Computed values

* orthorhombic SrCuO2 (strontium copper oxide) in Cmmm, No. 65, fixed SrAgO2 cell: PBEsol calculated band gap 0.00 eV [observed: SrCuO2 (Cmcm): optical gap 1.42 eV (roughly, for light polarised along the Cu–O chains, at 300 K, by optical absorption and photoreflectance, on a single crystal)]
* hexagonal SnSiCo6Ge4 in P6/mmm, No. 191: mBEEF calculated band gap 0.00 eV
* rhombohedral CO2 in R-3m, No. 166, under 0.5 GPa pressure: DD-PBE0 calculated band gap 11.89 eV
* trigonal ordered Cs0.5Li0.5In2Bi in P3m1, No. 156: HSE06 calculated band gap 0.00 eV